DFT results

rocksaline MgMoN₂ was studied in Boltzmann equation in r2SCAN, where its r2SCAN coherence fraction κC/(κP + κC) at 300 K equals 0.00 %, its κL,max/κL,min at 300 K (r2SCAN, BTE) equals 2.21, its lowest directional κL at 300 K (r2SCAN, phonon BTE) equals 30.48 W/(m K), its r2SCAN average phonon linewidth-to-frequency ratio at 300 K equals 0.4 % and its r2SCAN BTE lattice thermal conductivity at 300 K, averaged over x, y and z equals 54.98 W/(m K). Within Boltzmann equation in r2SCAN, Rb₄KTlCd₂Ga₂Se₈ in Pc is found to have a r2SCAN coherence fraction κC/(κP + κC) at 300 K of 55 %, a κL,max/κL,min at 300 K (r2SCAN, BTE) of 1.56, a lowest directional κL at 300 K (r2SCAN, phonon BTE) of 0.21 W/(m K), a r2SCAN average phonon linewidth-to-frequency ratio at 300 K of 5.7 % and a r2SCAN BTE lattice thermal conductivity at 300 K, averaged over x, y and z of 0.26 W/(m K). Within Boltzmann equation in r2SCAN, CdGeAsP in I212121 is found to have a r2SCAN coherence fraction κC/(κP + κC) at 300 K of 1.00 %, a κL,max/κL,min at 300 K (r2SCAN, BTE) of 1.10, a lowest directional κL at 300 K (r2SCAN, phonon BTE) of 7.91 W/(m K), a r2SCAN average phonon linewidth-to-frequency ratio at 300 K of 1.0 % and a r2SCAN BTE lattice thermal conductivity at 300 K, averaged over x, y and z of 8.31 W/(m K). Within Boltzmann equation in r2SCAN, γ-Y2Si2O7 in P21/c is found to have a r2SCAN coherence fraction κC/(κP + κC) at 300 K of 7.00 %, a κL,max/κL,min at 300 K (r2SCAN, BTE) of 1.25, a lowest directional κL at 300 K (r2SCAN, phonon BTE) of 5.25 W/(m K), a r2SCAN average phonon linewidth-to-frequency ratio at 300 K of 1.8 % and a r2SCAN BTE lattice thermal conductivity at 300 K, averaged over x, y and z of 5.85 W/(m K). In the lab, Y2Si2O7 (C2/m) shows a thermal conductivity of 6.3 W/(m K) (polycrystal, 295 K, steady-state thermoreflectance). Within Boltzmann equation in r2SCAN, Cu₂ZnSnSe₂S₂ in Fmm2 is found to have a r2SCAN coherence fraction κC/(κP + κC) at 300 K of 2.00 %, a κL,max/κL,min at 300 K (r2SCAN, BTE) of 1.33, a lowest directional κL at 300 K (r2SCAN, phonon BTE) of 6.14 W/(m K), a r2SCAN average phonon linewidth-to-frequency ratio at 300 K of 2.4 % and a r2SCAN BTE lattice thermal conductivity at 300 K, averaged over x, y and z of 7.20 W/(m K). RbKHfTaON₃ in Pbca was studied in Boltzmann equation in r2SCAN, where its r2SCAN coherence fraction κC/(κP + κC) at 300 K equals 56 %, its κL,max/κL,min at 300 K (r2SCAN, BTE) equals 1.17, its lowest directional κL at 300 K (r2SCAN, phonon BTE) equals 0.77 W/(m K), its r2SCAN average phonon linewidth-to-frequency ratio at 300 K equals 6.4 % and its r2SCAN BTE lattice thermal conductivity at 300 K, averaged over x, y and z equals 0.85 W/(m K). Within Boltzmann equation in r2SCAN, Rb₄Pt₃S₅ (rubidium platinum sulfide) in R3c is found to have a r2SCAN coherence fraction κC/(κP + κC) at 300 K of 30 %, a κL,max/κL,min at 300 K (r2SCAN, BTE) of 2.14, a lowest directional κL at 300 K (r2SCAN, phonon BTE) of 0.27 W/(m K), a r2SCAN average phonon linewidth-to-frequency ratio at 300 K of 2.7 % and a r2SCAN BTE lattice thermal conductivity at 300 K, averaged over x, y and z of 0.48 W/(m K). Within Boltzmann equation in r2SCAN, KNaSnSi₃As₆ in P1̄ is found to have a r2SCAN coherence fraction κC/(κP + κC) at 300 K of 36 %, a κL,max/κL,min at 300 K (r2SCAN, BTE) of 2.55, a lowest directional κL at 300 K (r2SCAN, phonon BTE) of 0.33 W/(m K), a r2SCAN average phonon linewidth-to-frequency ratio at 300 K of 3.2 % and a r2SCAN BTE lattice thermal conductivity at 300 K, averaged over x, y and z of 0.65 W/(m K). Within Boltzmann equation in r2SCAN, Tl₂GaGe₂Si₂BO₁₂ in I4₁ is found to have a r2SCAN coherence fraction κC/(κP + κC) at 300 K of 80 %, a κL,max/κL,min at 300 K (r2SCAN, BTE) of 1.16, a lowest directional κL at 300 K (r2SCAN, phonon BTE) of 0.76 W/(m K), a r2SCAN average phonon linewidth-to-frequency ratio at 300 K of 6.1 % and a r2SCAN BTE lattice thermal conductivity at 300 K, averaged over x, y and z of 0.80 W/(m K). zirconia (ZrO₂) in Pca2₁ was studied in Boltzmann equation in r2SCAN, where its r2SCAN coherence fraction κC/(κP + κC) at 300 K equals 6.00 %, its κL,max/κL,min at 300 K (r2SCAN, BTE) equals 1.25, its lowest directional κL at 300 K (r2SCAN, phonon BTE) equals 7.78 W/(m K), its r2SCAN average phonon linewidth-to-frequency ratio at 300 K equals 1.9 % and its r2SCAN BTE lattice thermal conductivity at 300 K, averaged over x, y and z equals 8.57 W/(m K). In the lab, ZrO2 (fluorite, Fm-3m) shows a thermal conductivity of 2.1 W/(m K). Within Boltzmann equation in r2SCAN, TlAl₃Te₅ (thallium aluminum telluride) in P2₁ is found to have a r2SCAN coherence fraction κC/(κP + κC) at 300 K of 30 %, a κL,max/κL,min at 300 K (r2SCAN, BTE) of 2.46, a lowest directional κL at 300 K (r2SCAN, phonon BTE) of 0.20 W/(m K), a r2SCAN average phonon linewidth-to-frequency ratio at 300 K of 5.5 % and a r2SCAN BTE lattice thermal conductivity at 300 K, averaged over x, y and z of 0.36 W/(m K). Within Boltzmann equation in r2SCAN, Ba₄Y₃AgAl₄O₁₅ in Cmc2₁ is found to have a r2SCAN coherence fraction κC/(κP + κC) at 300 K of 50 %, a κL,max/κL,min at 300 K (r2SCAN, BTE) of 1.22, a lowest directional κL at 300 K (r2SCAN, phonon BTE) of 1.01 W/(m K), a r2SCAN average phonon linewidth-to-frequency ratio at 300 K of 3.6 % and a r2SCAN BTE lattice thermal conductivity at 300 K, averaged over x, y and z of 1.14 W/(m K). monoclinic hafnium oxide in P2₁/c was studied in Boltzmann equation in r2SCAN, where its r2SCAN coherence fraction κC/(κP + κC) at 300 K equals 3.00 %, its κL,max/κL,min at 300 K (r2SCAN, BTE) equals 1.34, its lowest directional κL at 300 K (r2SCAN, phonon BTE) equals 10.30 W/(m K), its r2SCAN average phonon linewidth-to-frequency ratio at 300 K equals 1.4 % and its r2SCAN BTE lattice thermal conductivity at 300 K, averaged over x, y and z equals 12.34 W/(m K). As measured, it has a thermal conductivity of 1.14 W/(m K) (monoclinic). Within Boltzmann equation in r2SCAN, indium(III) iodide (InI₃) in Fddd is found to have a r2SCAN coherence fraction κC/(κP + κC) at 300 K of 20 %, a κL,max/κL,min at 300 K (r2SCAN, BTE) of 1.67, a lowest directional κL at 300 K (r2SCAN, phonon BTE) of 0.46 W/(m K), a r2SCAN average phonon linewidth-to-frequency ratio at 300 K of 4.3 % and a r2SCAN BTE lattice thermal conductivity at 300 K, averaged over x, y and z of 0.65 W/(m K). Sr₃MoO₆ (strontium molybdenum oxide) in P2₁/c was studied in Boltzmann equation in r2SCAN, where its r2SCAN coherence fraction κC/(κP + κC) at 300 K equals 31 %, its κL,max/κL,min at 300 K (r2SCAN, BTE) equals 1.18, its lowest directional κL at 300 K (r2SCAN, phonon BTE) equals 1.52 W/(m K), its r2SCAN average phonon linewidth-to-frequency ratio at 300 K equals 5.6 % and its r2SCAN BTE lattice thermal conductivity at 300 K, averaged over x, y and z equals 1.62 W/(m K). Within Boltzmann equation in r2SCAN, RbTlAl₂O₄ (rubidium thallium aluminum oxide) in Pmn2₁ is found to have a r2SCAN coherence fraction κC/(κP + κC) at 300 K of 33 %, a κL,max/κL,min at 300 K (r2SCAN, BTE) of 1.55, a lowest directional κL at 300 K (r2SCAN, phonon BTE) of 1.73 W/(m K), a r2SCAN average phonon linewidth-to-frequency ratio at 300 K of 7.3 % and a r2SCAN BTE lattice thermal conductivity at 300 K, averaged over x, y and z of 2.09 W/(m K). K2NaTlZn6O8 in P1 was studied in Boltzmann equation in r2SCAN, where its r2SCAN coherence fraction κC/(κP + κC) at 300 K equals 52 %, its κL,max/κL,min at 300 K (r2SCAN, BTE) equals 1.72, its lowest directional κL at 300 K (r2SCAN, phonon BTE) equals 0.69 W/(m K), its r2SCAN average phonon linewidth-to-frequency ratio at 300 K equals 5.8 % and its r2SCAN BTE lattice thermal conductivity at 300 K, averaged over x, y and z equals 0.90 W/(m K).